Formula; Space group; System; measured; Method; Remark; Result
Ta-Fe-Al-Ga compound Ta6FeAlGa; P-6; -; -; LAK; -; electronic density of states near the Fermi level (within about 0.4 eV) 0.542 states/eV per atom
δ-SnAu; P63/mmc; Ga incorporated on the Au sublattice (Ga_Au), 6.25% Ga-doped; -; DFT-HSE06; -; electronic density of states near the Fermi level (within about 0.4 eV) 0.326 states/eV per atom
ReMo3S4Se4; P3m1; I incorporated on the Se sublattice (I_Se) (site 3 of 4), 1/12 substitution; -; DFT (LDA); doubtful: it includes the strain energy of another functional's geometry; substitution energy E_sub 1.30 eV
tungsten molybdenum sulfide W4MoS10; R3m; As incorporated on the S sublattice (As_S) (site 5 of 10), 1/30 substitution; -; DFT (LDA); -; "calculated width of the largest electronic gap close to E_F 0.540 eV; calculated HOMO-LUMO gap 0.000 eV"
IrAlO4; I41md; -; -; DFT-PBEsol; -; formation energy per atom -1.78 eV/atom
La-Ga compound LaGa3; C2/m; -; -; DFT-r2SCAN; -; "lattice constant a 11.52 Å; b 4.275 Å; unit-cell parameter c 7.294 Å"
Ta-Pt compound TaPt; P4/nmm; neutral Pt-on-Ta antisite (Pt_Ta), 32 atoms/cell; -; DFT-r2SCAN; -; electronic density of states near the Fermi level (within about 0.4 eV) 0.556 states/eV per atom
FeNbGe2; P4/nmm; -; -; DFT-PBEsol; -; atomic volume 14.9 Å^3/atom
zircon-type ScVO4; I41/amd; Y substituting for V, 1 in 6; undoped ScVO4 (I41/amd): optical gap = 3.49 eV (77 K, lowest band of the luminescence excitation spectrum); DFT-HSE06; -; "calculated width of the largest electronic gap close to E_F 3.950 eV; calculated HOMO-LUMO gap 3.950 eV"
Y-Sc-Cu compound YScCu; P4/nmm; -; -; GAM; -; electronic density of states near the Fermi level (within about 0.2 eV) 1.215 states/eV per atom
Fe-Pt-Ni compound Fe5Pt4Ni7; Pmmm; -; -; DFT-PBEsol; -; "lattice constant a 3.620 Å; b 3.651 Å; unit-cell parameter c 14.52 Å"
Si11C; P3m1; As incorporated on the Si sublattice (As_Si) (site 4 of 11), 9.09% As-doped; -; GFN1-xTB (tight binding); -; electronic density of states near the Fermi level (within about 0.4 eV) 0.386 states/eV per atom
Ag-Al compound AgAl6; R-3m; neutral vacancy on the Al sublattice (V_Al) (site 3 of 3), silver-rich, 28 atoms/cell; -; DFT-HSE06; doubtful: it includes the strain energy of another functional's geometry; energy of formation 0.83 eV
Pb2Mo6Nb6SiGe; R3; -; -; vdW-DF3-opt1; -; electronic density of states near the Fermi level (within about 0.4 eV) 0.498 states/eV per atom
Sc-Au-Zn compound ScAuZn; P-62m; -; -; DFT-r2SCAN; -; atomic volume 17.9 Å^3/atom
scandium tin nitride Sc3SnN2; P63/mmc; neutral Sn interstitial (Sn_i), 36-atom supercell, referenced to the pure elements; -; DFT-HSE06; doubtful: it includes the strain energy of another functional's geometry; energy of formation 6.07 eV
BaCaS2; P63/mmc; (11-20) surface, 8.3 Å film; -; HISS; -; electron affinity (EA) 1.42 eV
Fr2KFeF6; Fm-3m; Rb substituting for K, 1 in 4; -; DFT-PBEsol; -; "lattice constant a 9.121 Å; average distance from the dopant site to its 6 nearest neighbors 2.627 Å; change in cell volume per atom 1.258 %"
Al3Co3Nb2TaLi3; Imm2; -; -; DFT-PBEsol; doubtful; hole eff. mass (directional harmonic avg.) 0.386 m_0
Pd2AuSn4; C2/m; (110) surface, 11.2 Å film; -; DFT-PBEsol; -; specific surface energy 0.78 J/m²
titanium tantalum carbide Ti3TaC; C2/m; neutral vacancy on the Ti sublattice (V_Ti) (13-fold site), 30 atoms/cell; -; HISS; -; electronic density of states near the Fermi level (within about 0.4 eV) 0.575 states/eV per atom
Ba2Cu2O3; C2/m; (100) surface, 6.5 Å film; -; DFT-r2SCAN; -; specific surface energy 0.55 J/m²
barium platinum silicide Ba2PtSi; Amm2; -; -; PET-OMat-S (machine-learned potential); without LO-TO splitting; highest-frequency Γ mode without LO–TO splitting 311 cm⁻¹
Pt-Ni-Cu-Al compound PtNiCuAl3; P3m1; neutral vacancy on the Pt sublattice (V_Pt), 36-atom supercell, referenced to the pure elements; -; PET-MAD-S 1.6 (machine-learned potential); -; energy of formation 2.28 eV
Ir2LaGeP; P4/nmm; -; -; DFT-r2SCAN; -; formation energy per atom -0.98 eV/atom
cesium silver iodide Cs4AgI3; Cmmm; Se incorporated on the I sublattice (Se_I) (site 2 of 2), 1/12 substitution; -; DFT-PBEsol; -; "total magnetic moment per cell 1 Bohr magnetons; maximum local spin moment 0.358 Bohr magnetons"
Pt-Ni compound Pt7Ni2; P-31m; (11-20) surface, 7.1 Å thick film; -; DFT-r2SCAN; -; work function φ 5.38 eV
GaInNAs; Pmm2; neutral Ga interstitial (Ga_i), 32 atoms/cell; -; vdW-DF-cx; -; electronic density of states near the Fermi level (within about 0.4 eV) 0.158 states/eV per atom
chromium indium silicide Cr6InSi; Pm-3; neutral Si-on-In antisite (Si_In), 32 atoms/cell; -; DFT-PBEsol; -; electronic density of states near the Fermi level (within about 0.4 eV) 0.759 states/eV per atom
Ga2PAs; -; (010) thin film, approximately 14 Å in thickness, {11-20}-oriented in the parent hexagonal frame, nitrogen in place of the outermost arsenic; -; DFT-PBEsol; -; electron affinity (EA) 4.18 eV
Fe-Co compound Fe4Co5; I4/mmm; (110) surface, 11.9 Å thick film; -; r2SCAN+rVV10; -; magnetization M 2.29 Bohr magnetons per atom
Si; Ia-3; Ir substituting for Si, 1 in 64; -; MS-B86bl; doubtful: it includes the strain energy of another functional's geometry; substitution energy E_sub 0.13 eV